Pt₃SSe₅ in P3m1, +3% biaxial strain in the (0001) plane by PBE+D3(BJ) → average volume per atom 19.6 Å3/atom
KNaH₂S₂ in Pm, -1% biaxial strain in the (001) plane by r2SCAN → energy difference ΔE with respect to the unstrained lattice 0.477 meV per atom, average in-plane stress (tensile positive) -0.395 GPa
Mn₆Hg₂CN in P4/mmm by TPSS → magnetic moment 1.92 μB per atom
NiAs-type barium oxide, +1% biaxial strain in the (0001) plane, other dimensions held by PBE → theoretical Eg^dir 2.554 eV; vs observed: unstrained BaO (NaCl type, Fm-3m): smallest direct gap 3.98 eV (single crystal, 2 K, direct gap at X point)
AgCuNiSn in R3m by PBEsol → electronic DOS in a window of about ±0.2 eV centered on the Fermi energy 0.418 states/eV per atom
Lu₂Ru₃Fe₃Si₄ in P2/m by PET-OMat-S (machine-learned potential) → lowest optical-branch frequency at the BZ center (negative for an imaginary mode) -43.27 cm-1
Ga₂NP in P3m1 by r2SCAN → lattice parameter a 3.525 Å, unit-cell edge length c 11.59 Å, mass per unit volume 4.910 g/cm³, nearest-neighbor distance averaged over all atoms 2.084 Å
K₄SbTaO₆ in P3 by PBE → lowest optical-branch frequency at the BZ center (negative for an imaginary mode) 57.61 cm-1
ordered Sc₀.₅In₀.₅N in R3̄m by PBE → conduction-band effective mass 0.71 mₑ
AgAsO₂ in C2 by PET-OMat-S (machine-learned potential) → average volume per atom 17.4 Å3/atom
NaSb₃O₉ in P6/mmm, +2% biaxial strain in the (0001) plane by PBE → average volume per atom 15.5 Å3/atom
ordered GaP₀.₅As₀.₅ in P3m1 by r²SCAN+rVV10 → conduction-band effective mass 0.18 mₑ
Y₃ScO₆ in R3 by PBEsol → mass per unit volume 4.627 g/cm³, nearest-neighbor distance averaged over all atoms 2.153 Å, lattice parameter a 5.671 Å, unit-cell edge length c 15.76 Å, mean Y-site bond distance (CN = 6) 2.273 Å
In₅GaAsBi₅ in Pmm2 by PBE+D3 (remark: doubtful: the average over energy may be far from the value at the Fermi level itself, and can even change the other way) → electronic DOS in a window of about ±0.4 eV centered on the Fermi energy 0.334 states/eV per atom
YSi2TaO8 in I-4m2, +2% uniaxial strain along [100], other dimensions held by PBE → energy difference ΔE with respect to the unstrained lattice 4.575 meV per atom, uniaxial stress σ (positive in tension) 6.676 GPa
cubic sodium selenoantimonate in I4̄3m, +2% biaxial strain in the (001) plane by MACE-MPA-0 (machine-learned potential) (remark: without LO-TO splitting) → highest Γ-point phonon frequency 228 cm-1
4H-tin disulfide in P6₃mc by LDA → c33 36.16 GPa, c44 14.00 GPa
SrCaNb₂O₆ in P4/mmm by LAK (remark: doubtful: it includes the strain energy of another functional's geometry) → formation enthalpy -3.09 eV/atom
perovskite-type LaRh₃B, +1.5% uniaxial strain along [001] by PBEsol (remark: without LO-TO splitting) → highest Γ-point phonon frequency 499 cm-1
Mo₂SSe₂Te in P2₁/m by vdW-DF-cx → hole effective mass (harmonic mean over directions) 1.151 mₑ
Ni4Si3Ge in Pm by PBEsol (remark: doubtful: it includes the strain energy of another functional's geometry) → formation enthalpy -0.52 eV/atom
double perovskite cesium sodium yttrium chloride by PBEsol → GH 11.73 GPa, Young's modulus E in the Hill approximation 29.76 GPa, c11 44.11 GPa, c12 10.12 GPa, c44 9.11 GPa
2H-WSe2 in P63/mmc, +4.5% shear strain between [1-100] and [0001] by LDA → hole effective mass (harmonic mean over directions) 0.836 mₑ; vs observed: WSe2 (1H monolayer, P63/mmc): hole mass 0.4 m_e (monolayer, doped, scanning SET compressibility)
ZrMoCoSi₂ in I4̄m2, +1% biaxial strain in the (001) plane by LAK → magnetic moment 0.55 μB per atom